Computed values

compound & space group & method & remark & result & observed \\
\hline
Na3HoSi2O7 & P63/m & r²SCAN & 4f levels left out & hydrostatic pressure coefficient of the energy gap 60.5 meV/GPa; theoretical dE_g/d ln V -4.70 eV; theoretical volume deformation potential of the minimum direct band gap -4.50 eV; bulk modulus (K) 77.7 GPa & - \\
C8H8Cl2CoN2S2 & C2/c & r2SCAN+rVV10 & - & hydrostatic pressure coefficient of the energy gap -73.3 meV/GPa; theoretical dE_g/d ln V 0.89 eV; theoretical volume deformation potential of the minimum direct band gap 1.09 eV; d ln μ/d ln V of the magnetic moment μ 0.00; bulk modulus (K) 12.2 GPa & - \\
CaNb2O6 (calcium metaniobate) & C2/m & r²SCAN & - & hydrostatic pressure coefficient of the energy gap 0.8 meV/GPa; theoretical dE_g/d ln V -0.08 eV; theoretical volume deformation potential of the minimum direct band gap -0.02 eV; bulk modulus (K) 98.8 GPa & - \\
AuPClF3 & Pnma & r2SCAN+rVV10 & - & hydrostatic pressure coefficient of the energy gap -195 meV/GPa; theoretical dE_g/d ln V 2.98 eV; theoretical volume deformation potential of the minimum direct band gap 2.61 eV; bulk modulus (K) 15.3 GPa & - \\
TlSrVS4 & P21/m & r2SCAN+rVV10 & - & hydrostatic pressure coefficient of the energy gap -55.8 meV/GPa; theoretical dE_g/d ln V 1.36 eV; theoretical volume deformation potential of the minimum direct band gap 0.60 eV; bulk modulus (K) 24.3 GPa & - \\
ZnMg14CuO16 & Pmmm & r²SCAN & - & hydrostatic pressure coefficient of the energy gap -5.8 meV/GPa; theoretical dE_g/d ln V 0.98 eV; bulk modulus (K) 169 GPa & - \\
PtSe2 (platinum(IV) selenide) & R-3m & r2SCAN+rVV10 & - & hydrostatic pressure coefficient of the energy gap -260 meV/GPa; theoretical dE_g/d ln V 7.24 eV; theoretical volume deformation potential of the minimum direct band gap 3.35 eV; bulk modulus (K) 27.9 GPa & - \\
C4H10Cl2FeN2 & C2/c & r2SCAN+rVV10 & - & hydrostatic pressure coefficient of the energy gap -25.7 meV/GPa; theoretical dE_g/d ln V 0.52 eV; theoretical volume deformation potential of the minimum direct band gap 0.53 eV; d ln μ/d ln V of the magnetic moment μ 0.00; bulk modulus (K) 20.3 GPa & - \\
beta-Li3TaO4 & C2/c & r²SCAN & - & hydrostatic pressure coefficient of the energy gap -5.6 meV/GPa; theoretical dE_g/d ln V 0.57 eV; theoretical volume deformation potential of the minimum direct band gap 0.59 eV; bulk modulus (K) 101 GPa & - \\
RbCO2N5 & Cc & r²SCAN & - & hydrostatic pressure coefficient of the energy gap -9.6 meV/GPa; theoretical dE_g/d ln V 0.14 eV; theoretical volume deformation potential of the minimum direct band gap 0.53 eV; bulk modulus (K) 14.8 GPa & - \\
BeAl2O4 (beryllium aluminium oxide) & Pnma & r²SCAN & - & hydrostatic pressure coefficient of the energy gap 51.7 meV/GPa; theoretical dE_g/d ln V -12.2 eV; theoretical volume deformation potential of the minimum direct band gap -12.2 eV; bulk modulus (K) 236 GPa & bulk modulus 242 GPa (high-pressure X-ray diffraction) \\
rock-salt praseodymium(III) nitride & - & r²SCAN & 4f levels left out & hydrostatic pressure coefficient of the energy gap -11.9 meV/GPa; theoretical dE_g/d ln V 1.69 eV; theoretical volume deformation potential of the minimum direct band gap 2.94 eV; bulk modulus (K) 142 GPa & - \\
AgErSe2 & P2_12_12_1 & r²SCAN & 4f levels left out & hydrostatic pressure coefficient of the energy gap -48.4 meV/GPa; theoretical dE_g/d ln V 2.84 eV; theoretical volume deformation potential of the minimum direct band gap 2.84 eV; bulk modulus (K) 58.7 GPa & - \\
SnAg2SrSe3S & P1 & r2SCAN+rVV10 & - & hydrostatic pressure coefficient of the energy gap -52.9 meV/GPa; theoretical dE_g/d ln V 2.00 eV; theoretical volume deformation potential of the minimum direct band gap 1.71 eV; bulk modulus (K) 37.9 GPa & - \\
HgCaNaSb & F-43m & r2SCAN+rVV10 & - & hydrostatic pressure coefficient of the energy gap -13.7 meV/GPa; theoretical dE_g/d ln V 0.49 eV; theoretical volume deformation potential of the minimum direct band gap 0.49 eV; bulk modulus (K) 36.1 GPa & - \\
Zn4KP3 & R-3m & r²SCAN & - & hydrostatic pressure coefficient of the energy gap -30.8 meV/GPa; theoretical dE_g/d ln V 1.67 eV; theoretical volume deformation potential of the minimum direct band gap -0.57 eV; bulk modulus (K) 54.2 GPa & - \\
C10H8N2O8 & P21/c & r2SCAN+rVV10 & - & hydrostatic pressure coefficient of the energy gap -81.6 meV/GPa; theoretical dE_g/d ln V 1.74 eV; theoretical volume deformation potential of the minimum direct band gap 2.34 eV; bulk modulus (K) 21.3 GPa & - \\
Cs8HfMo6O24 & C2/m & r²SCAN & - & hydrostatic pressure coefficient of the energy gap 8.0 meV/GPa; theoretical dE_g/d ln V -0.19 eV; theoretical volume deformation potential of the minimum direct band gap -0.28 eV; bulk modulus (K) 24.2 GPa & - \\
SnGa4S7 & Pc & r²SCAN & - & hydrostatic pressure coefficient of the energy gap 83.5 meV/GPa; theoretical dE_g/d ln V -2.84 eV; theoretical volume deformation potential of the minimum direct band gap -4.05 eV; bulk modulus (K) 34.0 GPa & - \\
AgInTe2 (silver indium ditelluride) & Pna2_1 & r2SCAN+rVV10 & - & hydrostatic pressure coefficient of the energy gap 51.7 meV/GPa; theoretical dE_g/d ln V -2.27 eV; theoretical volume deformation potential of the minimum direct band gap -2.27 eV; bulk modulus (K) 44.0 GPa & AgInTe2 (chalcopyrite, I-42d): bulk modulus 29.6 GPa \\
C10H18N2O7Zn & P-1 & r2SCAN+rVV10 & - & hydrostatic pressure coefficient of the energy gap -68.6 meV/GPa; theoretical dE_g/d ln V 1.31 eV; theoretical volume deformation potential of the minimum direct band gap 1.22 eV; bulk modulus (K) 19.1 GPa & - \\
Te4O9 & R-3 & r2SCAN+rVV10 & - & hydrostatic pressure coefficient of the energy gap -17.8 meV/GPa; theoretical dE_g/d ln V 0.79 eV; theoretical volume deformation potential of the minimum direct band gap 0.71 eV; bulk modulus (K) 44.2 GPa & - \\
ZnBa2Se3 & Pnma & r2SCAN+rVV10 & - & hydrostatic pressure coefficient of the energy gap -38.6 meV/GPa; theoretical dE_g/d ln V 1.63 eV; theoretical volume deformation potential of the minimum direct band gap 1.63 eV; bulk modulus (K) 42.2 GPa & - \\
PrFeO3 & Pnma & r2SCAN+U & 4f levels left out; 4f moments left out & hydrostatic pressure coefficient of the energy gap 0.7 meV/GPa; theoretical dE_g/d ln V -0.12 eV; theoretical volume deformation potential of the minimum direct band gap -0.12 eV; d ln μ/d ln V of the magnetic moment μ 0.12; bulk modulus (K) 179 GPa & - \\